Q: What does HSE06 hybrid DFT give for monoclinic CaLu<sub>2</sub>Se<sub>4</sub> (calcium lutetium selenide) (space group No. 10)?
A: The computed E<sub>g</sub> is 1.92 eV.

Task: estimate the HSE06 hybrid DFT result for monoclinic Ca<sub>2</sub>PdTiO<sub>6</sub> (calcium palladium titanium oxide) (space group No. 11).
Answer: computed E<sub>g</sub> 1.82 eV

Task: estimate the r2SCAN meta-GGA result for Na3LiW2O8 (space group P1).
Answer: computed E<sub>g</sub> 4.24 eV

Task: estimate the HSE06 hybrid DFT result for orthorhombic RbBOF<sub>2</sub> (space group No. 36).
Answer: computed E<sub>g</sub> 7.36 eV

Q: What does HSE06 hybrid DFT give for tetragonal KInH<sub>4</sub> (potassium indium hydride) (space group No. 88)?
A: The computed E<sub>g</sub> is 5.21 eV.

Q: What does r2SCAN meta-GGA give for Ca2ThS3 (space group C2/m)?
A: The computed E<sub>g</sub> is 0.00 eV.

Q: What does DD-r2SCANH give for LiC2O2 (space group I4/m)?
A: The computed E<sub>g</sub> is 6.88 eV.

Task: estimate the r2SCAN meta-GGA result for Ni3PbN (space group #221).
Answer: computed E<sub>g</sub> 0.00 eV

Q: What does r2SCAN meta-GGA give for tetragonal ZnSi<sub>2</sub>As<sub>2</sub> (space group No. 141)?
A: The computed E<sub>g</sub> is 0.00 eV.

Task: estimate the HSE06 hybrid DFT result for triclinic calcium chlorite (space group No. 2).
Answer: computed E<sub>g</sub> 4.28 eV

Q: What does r2SCAN meta-GGA give for BiCd2VO6 (space group Cmc21)?
A: The computed E<sub>g</sub> is 2.76 eV.
Experiment gives it a band gap of 2.78 eV (powder, 295 K, diffuse reflectance).

Task: estimate the HSE06 hybrid DFT result for orthorhombic LiSbSCl<sub>2</sub> (space group No. 63).
Answer: computed E<sub>g</sub> 2.79 eV

Q: What does r2SCAN meta-GGA give for NaRhPbH6 (space group F-43m)?
A: The computed E<sub>g</sub> is 2.09 eV.

Task: estimate the HSE06 hybrid DFT result for rhombohedral NaReN<sub>2</sub> (sodium rhenium nitride) (space group No. 160).
Answer: computed E<sub>g</sub> 0.79 eV

Task: estimate the HSE06 hybrid DFT result for cubic ReTeS (space group No. 216).
Answer: computed E<sub>g</sub> 0.57 eV

Q: What does G0W0 with spin-orbit coupling give for NaSrBiF6 (space group P3)?
A: The computed E<sub>g</sub> is 7.08 eV.